DFT results

At the Stillinger-Weber (force field) level, Hg3SSeTe in Imm2, #44 shows a volume of 28.8 Å³/atom.

At the r²SCAN level, InGaNBi in Pmn2_1, #31 shows a density of states within about 0.2 eV of the Fermi level of 0.192 states/eV per atom.

According to LDA, LaCuIn2Si in Imm2, #44 has a calculated band gap of 0.00 eV.

At the MACE-MPA-0 (machine-learned potential) level, Sr2Ir2ZnCd3 in Pm, #6 shows a shear modulus (Hill average) of 20.46 GPa, a Young's modulus (Hill average) of 53.96 GPa, a highest zone-centre vibration of the computed cell of 174.6 cm⁻¹, an energy of mixing from SrIrZn2 and SrIrCd2 in the R3m structure of 1.463 meV/atom, a Poisson's ratio (Hill average) of 0.319 and a longitudinal speed of sound in a polycrystal of 3.116 km/s.

According to GGA-PBEsol, RbInBr6 in P1, #1 has a lowest optical phonon at the zone centre (negative if imaginary) of 19.65 cm⁻¹, a mean electronic relative permittivity of 3.290 and a long-wavelength refractive index (mean over directions) of 1.814.

According to PET-MAD-S 1.6 (machine-learned potential), MgSnN2 in I-42d (-2% uniaxial strain along [100]) has a volume of 13.9 Å³/atom.

At the r²SCAN level, Bi2OS2 in Ibam, #72 (+3% shear strain between [100] and [001]) shows a lowest optical phonon at the zone centre (negative if imaginary) of -45.69 cm⁻¹, a mean electronic relative permittivity of 10.56 and a long-wavelength refractive index (mean over directions) of 3.250.

According to mTASK, K2CaCdBiSb in I2_12_12_1, #24 (remark: doubtful) has a hole mass (harmonic mean over directions) of 0.549 m_e.

According to GGA-PBEsol, Y2Mn2FeCoGe4 in C222, #21 has a density of states within about 0.4 eV of the Fermi level of 0.680 states/eV per atom, a spin polarisation near the Fermi level of -21.09 %, a shear modulus (Hill average) of 66.11 GPa, a Young's modulus (Hill average) of 170.1 GPa, a highest zone-centre vibration of the computed cell of 309.3 cm⁻¹ and a largest spin moment on one atom of 2.365 μB.

According to MACE-MPA-0 (machine-learned potential), AgCuGa2O4 in P-6m2, #187 has a lowest optical phonon at the zone centre (negative if imaginary) of 47.19 cm⁻¹.

At the GGA-PBEsol level, Ni2PdIn in P4/mmm, #123 shows a volume of 13.6 Å³/atom.

Measurements on CsBr (Pm-3m) find a shear modulus of 8.6 GPa and a Young's modulus of 22 GPa. According to GGA-PBEsol, rock-salt caesium bromide in Fm-3m, #225 has a shear modulus (Hill average) of 5.74 GPa, a Young's modulus (Hill average) of 14.96 GPa, an elastic constant C11 of 30.06 GPa, an elastic constant C12 of 3.90 GPa, an elastic constant C44 of 3.07 GPa and a highest zone-centre vibration of the computed cell of 75.64 cm⁻¹.

At the r²SCAN level, Hf3ZrCN3 in I4mm (on the lattice of Hf3TiCN3) shows a mean distance to the nearest neighbour of 2.231 Å and a mean distance from the Zr site to its 6 nearest neighbours of 2.259 Å.

In experiments on unstrained NiMn (Pm-3m), the volume is 13.23 Å³/atom (diffraction). At the PET-OMat-S (machine-learned potential) level, beta-NiMn (+1.5% uniaxial strain along [001]) shows a volume of 12.4 Å³/atom.

According to PBEsol+D3(BJ), AsTeBr in P6_3mc, #186 has a volume of 26.2 Å³/atom.

According to HSE, alpha′-Ag3In (+0.5% uniaxial strain along [111]) (remark: doubtful: the k-mesh, or the interpolation on it, may be too coarse; without LO-TO splitting) has a highest zone-center phonon frequency of 144 cm-1.

At the r²SCAN level, Cd3Sn2SeTe4 in I4mm, #107 shows a density of states within about 0.2 eV of the Fermi level of 0.153 states/eV per atom.

According to r²SCAN, ScCdGa in P-6m2 has a volume of 19.6 Å³/atom.

According to GGA-PBEsol, La2TlTe in Cmcm has a density of states within about 0.2 eV of the Fermi level of 0.727 states/eV per atom.

At the GGA-PBEsol level, CsCdInBr2Cl4 in C2, #5 (on the lattice of CsZnInBr2Cl4) shows a calculated band gap of 3.31 eV.

According to PET-OMAD-S (machine-learned potential), Rb2ZrCl2I4 in C2/m, #12 has a volume of 36.7 Å³/atom.

At the rigid-ion Morse (force field) level, magnesium zirconium trioxide in R3c, #161 shows a lowest optical phonon at the zone centre (negative if imaginary) of 205.0 cm⁻¹.

At the HSE level, HfCu2 in P6/mmm, #191 shows a volume of 15.2 Å³/atom.

At the HSE level, Hf2V3Pt in R-3m (-0.75% uniaxial strain along [0001]) shows a volume of 16.1 Å³/atom.